Calculated properties

crystal & space group & case & functional & remark & result & experimental value \\
\hline
RbSbCl$_{3}$F & No. 1 & - & AM05 & - & E$_{form}$ -1.6 eV atom⁻¹ & - \\
WMoGe$_{2}$Si$_{2}$ & No. 38 & - & PBEsol & - & lowest zone-centre optic mode frequency (negative when imaginary) 141.4 cm-1; λ$_{e}$-ph 0.105; conduction-electron mean free path at 300 K 28.89 nm & - \\
ZnHfN$_{2}$ & No. 156 & - & HSE06 & - & calculated direct gap E$_{g}$,dir 3.682 eV & - \\
CoNiIn2 & P4/mmm & - & PBEsol & - & compression modulus 143 GPa & - \\
HfMo$_{3}$C$_{2}$N$_{2}$ & No. 156 & - & PBEsol & - & E$_{form}$ -0.4 eV atom⁻¹ & - \\
NbPdGa & No. 107 & - & r²SCAN & - & (ρλ)_ab 11.80 10⁻¹⁶ Ω m²; product of resistivity and electron mean free path along the c direction 23.92 10⁻¹⁶ Ω m² & - \\
AgSiP & No. 160 & - & SOGGA & - & E$_{form}$ 0.0 eV atom⁻¹ & - \\
HfTaNb2Ge2 & I4mm & - & WC+SOC & - & density of states N(E) averaged over approximately E$_{F}$ ± 0.2 eV 0.403 states/eV per atom & - \\
PoAlGaSe$_{4}$ & No. 82 & - & SCAN+rVV10 & - & effective mass of electrons 0.28 m_e & - \\
Sc3In2Al2N7 & R-3m & - & LDA & - & effective mass of electrons 0.38 m_e & - \\
monoclinic NiP2 & C2/c & - & r²SCAN & - & cell parameter a 6.459 Å; lattice parameter b 5.568 Å; cell parameter along the c axis 5.591 Å; ρ$_{calc}$ 4.562 g/cm^3; average distance from each atom to its closest neighbor 2.193 Å; cell angle beta (conventional cell) 119.1 ° & a = 6.374, b = 5.616, c = 5.629 Å (single crystal, 100 K, single-crystal X-ray diffraction, on the paper's own axes), density = 4.576 g/cm³ (x-ray) \\
Mg$_{3}$ZnSeTe$_{3}$ & No. 160 & - & PET-OMAD-S (machine-learned potential) & - & lowest zone-centre optic mode frequency (negative when imaginary) 25.61 cm-1 & - \\
platinum monogermanide & No. 198 & - & PBEsol & - & lowest zone-centre optic mode frequency (negative when imaginary) 39.35 cm-1 & - \\
Au$_{2}$CdSiTe$_{4}$ & No. 121 & - & PBEsol & - & elastic constant C$_{44}$ 23.70 GPa; ν (Hill average) 0.364; longitudinal sound speed in the polycrystalline material 3.265 km/s; transverse elastic wave velocity in the polycrystal 1.509 km/s; elastic-constant Debye temperature T$_{D}$ 162.5 K & - \\
zinc-blende ZnSe & - & +3% strain along [001], no Poisson relaxation & PBEsol & - & strain-induced change in total energy 5.461 meV per atom; uniaxial stress (+ tensile, − compressive) 2.578 GPa & - \\
TiRhPtAl & I-4m2 & - & r²SCAN & - & lowest zone-centre optic mode frequency (negative when imaginary) 94.03 cm-1 & - \\
Ti$_{8}$Ni$_{2}$AgPd & No. 139 & - & r2SCAN+rVV10 & - & density of states N(E) averaged over approximately E$_{F}$ ± 0.4 eV 0.720 states/eV per atom; mixing enthalpy with respect to P4/mmm Ti$_{4}$NiPd and P4/mmm Ti$_{4}$NiAg 8.978 meV per atom & - \\
K$_{2}$La$_{2}$SSe$_{3}$ & No. 156 & - & r²SCAN & - & calculated bandgap energy 2.7 eV & - \\
CsLiCdS2 & P3m1 & - & r²SCAN & - & E$_{form}$ -1.2 eV atom⁻¹ & - \\
NiAl$_{2}$ & No. 189 & - & PBEsol & - & phonon-limited in-plane resistivity ρ$_{ab}$ at 300 K 17.43 μΩ·cm; c-axis electron-phonon resistivity at 300 K 20.50 μΩ·cm; λ$_{e}$-ph 0.406; conduction-electron mean free path at 300 K 9.079 nm & - \\
α-tin & - & -1% (110) biaxial strain & LDA & - & density of states N(E) averaged over approximately E$_{F}$ ± 0.2 eV 0.052 states/eV per atom; strain-induced change in total energy 1.771 meV per atom; average in-plane stress (tensile positive) -0.866 GPa & - \\
CaPd$_{2}$PSi & No. 107 & constrained to the CaPd$_{2}$PAs lattice & PBEsol & - & density of states N(E) averaged over approximately E$_{F}$ ± 0.2 eV 0.459 states/eV per atom; free-carrier plasma energy averaged over all directions 4.272 eV; intraband plasma frequency ω$_{p}$ (E ∥ ab) 3.786 eV; Drude plasma energy ħω_p along the c axis 5.106 eV; bulk resistivity × MFP, directional mean 14.68 10⁻¹⁶ Ω m²; (ρλ)_ab 17.95 10⁻¹⁶ Ω m² & - \\
NiPdAgIn & No. 47 & - & MACE-MPA-0 (machine-learned potential) & - & E$_{form}$ -0.2 eV atom⁻¹ & - \\
RbYS$_{2}$ & No. 194 & - & PBEsol & - & static ε$_{r}$ 12 & - \\
hexagonal close-packed aluminum & - & +2.4% shear deformation between [1$\bar{1}$00] and [0001] & PBEsol & - & density of states N(E) averaged over approximately E$_{F}$ ± 0.2 eV 0.413 states/eV per atom; mean carrier speed at the Fermi energy 14.74 10⁵ m/s; strain-induced change in total energy 1.217 meV per atom; shear stress τ 0.655 GPa & - \\
Sr$_{2}$Al$_{3}$Sn & No. 166 & - & MACE-MPA-0 (machine-learned potential) & without LO-TO splitting & highest-frequency Γ mode without LO–TO splitting 203 cm-1 & - \\
Rb3LuBrCl5 & P1 & - & r²SCAN & - & ρ$_{calc}$ 3.254 g/cm^3; average distance from each atom to its closest neighbor 2.802 Å; cell parameter a 7.482 Å; lattice parameter b 7.681 Å; cell parameter along the c axis 8.059 Å; mean shortest distance from Cl to any other atom 2.583 Å & - \\
BaPb$_{2}$S$_{3}$ & No. 164 & - & PBEsol & - & elastic constant C$_{33}$ 80.01 GPa; elastic constant C$_{44}$ 44.22 GPa; ν (Hill average) 0.277; longitudinal sound speed in the polycrystalline material 3.806 km/s; transverse elastic wave velocity in the polycrystal 2.113 km/s; elastic-constant Debye temperature T$_{D}$ 231.4 K & - \\
Sc$_{2}$ZrIn & No. 123 & - & HSE06 & - & elastic-constant Debye temperature T$_{D}$ 343.5 K & - \\
Ti4PdAg3 & P4/mmm & - & PBEsol & - & E$_{form}$ -0.1 eV atom⁻¹ & - \\
CuMn$_{2}$As$_{2}$O$_{8}$ & No. 2 & - & HSE06 & - & largest single-site spin moment (m$_{max}$) 4.593 Bohr magnetons & - \\
In2Ti2O7 & C2/m & - & PBEsol & - & volume per atom 14 Å3/atom & - \\